ClH2NaO (Cmcm) (3 GPa) was studied in HSE06@PBE, where its computed band gap equals 6.99 eV.
Al3As2Sb (I-4m2) (+1% isotropic strain within the (001) plane) was studied in DFT (PBEsol), where its computed band gap equals 1.00 eV.
Experimentally, NiS (hexagonal NiAs-type, low-temperature phase, P63/mmc) has a band gap of 0.15 eV (single crystal, optical reflectivity). Within DFT (r2SCAN), NiS (P4_2/mmc) is found to have a computed band gap of 0.00 eV.
A 2D form of SeSn2Te was studied in hybrid DFT (HSE06) (remark: doubtful), where its computed band gap equals 0.97 eV.
Within DFT-LDA, Fe2S5Se5Ta4 (Cm) (FM state) is found to have a computed band gap of 0.00 eV.
Within HSE06@PBE, Ga2InP3 (I-4m2) (+1.5% isotropic strain within the (110) plane) is found to have a computed band gap of 1.86 eV.
Bi2Sn3 (Pn-3m) was studied in r2SCAN+rVV10, where its computed band gap equals 0.00 eV.
Al6NbTa (Cmmm) (-2.25% (010) biaxial strain, out-of-plane dimension fixed) was studied in LAK, where its computed band gap equals 0.00 eV.
When unstrained ScCuO2 (phase not stated) is measured, the optical gap is 3.3 eV. Within B3LYP, 2H-ScCuO2 (P63/mmc) (+1.2% biaxial strain in the (10-10) plane) is found to have a computed band gap of 4.06 eV.
Ge2Te5Y2 (P-3m1) (-1.5% isotropic strain within the (0001) plane) was studied in HSE06@PBE, where its computed band gap equals 1.40 eV.
Within SCAN, SrGeTeS6 (P312) is found to have a computed band gap of 0.34 eV.
Within LDA+U, AgF4NiTl (I4mm) is found to have a computed band gap of 2.07 eV.
Within PBE0, GeSc2Se2Te2 (Imm2) is found to have a computed band gap of 1.75 eV.
Experiment gives GeTe (R3m) an optical gap of 0.8 eV (crystalline, approximate absorption edge, probably Burstein-shifted above the true gap). Within PBEsol0, α-GeTe (R3m) is found to have a computed band gap of 1.39 eV.
Ga4PSb3 (P-4m2) (lattice parameters set to In4PSb3 values) was studied in DFT (PBEsol), where its computed band gap equals 0.00 eV.
Within SCAN, AlCHfNb (P3m1) is found to have a computed band gap of 0.00 eV.